GaN$_3$Zr$_4$ in No. 194, neutral Ga monovacancy (VGa), 48-site supercell / r2SCAN+rVV10 / electronic density of states near the Fermi level (within about 0.4 eV): 0.318 states/eV per atom
C$_7$Nb$_2$Ta$_2$V$_3$ in No. 166 / PBEsol / elastic modulus C$_{33}$: 543.2 GPa / elastic modulus C$_{44}$: 243.9 GPa / Poisson's ratio from the Hill-averaged bulk and shear moduli: 0.231
Al$_4$Fe$_3$Mn$_2$ in No. 164, (10$\bar{1}$0) surface, 10.6 Å thick film / PBEsol / magnetic moment: 0.95 μB per atom
ordered Cd$_{0.5}$Hg$_{0.5}$S in No. 166, (10$\bar{1}$0) surface, 7.1 Å thick film / r2SCAN / E$_{vac}$ − E$_{VBM}$: 5.20 eV
Al$_4$CaPt in No. 63, (110) surface, 4.0 Å thick film / HSE06 / vacuum work function: 3.76 eV
RhIn2, (10-10) film, about 13 Å thick, with Mg for the outermost In / v2-sregTM / calculated VBM–CBM gap: 0.00 eV
ordered HfS$_{1.2}$Te$_{0.8}$ in No. 156, P on the S site (PS) (site 2 of 6), sublattice concentration 1/18 / SevenNet-l3i5 (machine-learned potential) (remark: doubtful: it includes the strain energy of another functional's geometry) / energy of substitution: 1.98 eV
BaCaZn in No. 12, (010) surface, 6.7 Å thick film / PBEsol / electronic density of states near the Fermi level (within about 0.2 eV): 1.193 states/eV per atom
Ni$_{13}$V$_2$ in No. 2 / HSE12s / electronic density of states near the Fermi level (within about 0.4 eV): 0.711 states/eV per atom
Au$_2$S$_4$SnSr in No. 23, (100) surface, 16.2 Å thick film / PBEsol+D3(BJ) / calculated minimum direct energy gap: 1.172 eV
SrGe2P2 in R-3m, Si substituting for P, 1 in 14 / r2SCAN+rVV10 / energy of substitution: 0.99 eV
Sn2PtSe6 in P-31m / optB88-vdW / elastic modulus C$_{13}$: 17.05 GPa / elastic modulus C$_{33}$: 25.64 GPa / elastic modulus C$_{44}$: 7.36 GPa / Poisson's ratio from the Hill-averaged bulk and shear moduli: 0.268
HfN$_7$NbZr$_5$ in No. 160, neutral Zr monovacancy (VZr) (site 2 of 5), 42-site supercell / r2SCAN / electronic density of states near the Fermi level (within about 0.4 eV): 0.295 states/eV per atom
Ga$_2$MnTa in No. 123 / PBEsol / electronic density of states near the Fermi level (within about 0.4 eV): 0.529 states/eV per atom / DOS spin polarization near E$_F$: -4.20 % / largest on-site spin moment: 2.763 μ_B
Mo$_2$Si$_3$Ta$_2$W in No. 15, Hf on the Ta site (HfTa), sublattice concentration 1/8 / HSE06 / energy of substitution: -0.08 eV
MnTe$_2$ in No. 164 / r2SCAN+rVV10 / formation energy per atom: -0.43 eV/atom [experimental value: MnTe2 (Pa-3): formation enthalpy = -124.7 kJ/mol, or -0.4308 eV/atom (powder, 298 K, EMF with liquid electrolyte)]
Ca$_4$HfO$_8$Pt in No. 10 / PBEsol / cell volume per atom: 12.7 Å3/atom
FeGa$_3$ in No. 136, Sc on the Fe site (ScFe), sublattice concentration 1/8 / HSE06 / calculated HOMO-LUMO gap: 0.000 eV
CoNi$_2$Zn in No. 139, (100) surface, 7.1 Å thick film / r2SCAN+rVV10 / surface energy per unit area: 2.34 J m-2
Y2CI2 in R-3m / rVV10 / orientationally averaged effective hole mass (harmonic average): 0.432 m_0 / Voigt–Reuss–Hill shear modulus: 22.28 GPa / VRH Young's modulus: 56.40 GPa / elastic modulus C$_{11}$: 114.1 GPa / elastic modulus C$_{12}$: 33.28 GPa
Sc2RhGeSi in C2/m, (010) surface, 8.0 Å film / r2SCAN / average distance from each atom to its closest neighbor: 2.531 angstrom / vertical distance between the film's topmost and bottommost nuclei: 6.480 angstrom / min. internuclear distance: 2.271 angstrom
La$_6$S$_2$SbTe$_3$ in No. 12, (010) surface, 13.0 Å thick film / HSE06 / electronic density of states near the Fermi level (within about 0.2 eV): 0.413 states/eV per atom
Pd$_6$SnTe$_2$ in No. 107, (100) surface, 6.0 Å thick film / HSE06 (remark: doubtful: it includes the strain energy of another functional's geometry) / surface energy per unit area: 0.89 J m-2
Cr$_2$Nb$_2$V$_3$ in No. 12 / LDA (remark: doubtful: it includes the strain energy of another functional's geometry) / formation energy per atom: 0.07 eV/atom